According to PBEsol, Ni₂FeMn (space group Cmmm) has an atomic volume of 11 Å³/atom.

At the PBE level, Mo₂W₃ (space group Fmmm) (under biaxial strain of +1% in the (001) plane) shows an atomic volume of 16 Å³/atom.

At the r2SCAN level, Ta₂O₅ (space group Cmmm) shows an atomic volume of 14 Å³/atom. In experiments on Ta2O5 (Pmmm), the volume is 12.73 Å³/atom (diffraction).

According to PBE, ZrSiO₄ (space group F4̄3m) (under 1.5 GPa) has an atomic volume of 24 Å³/atom. In experiments on ZrSiO4 (I41/amd) at ambient pressure, the volume is 10.94 Å³/atom (diffraction).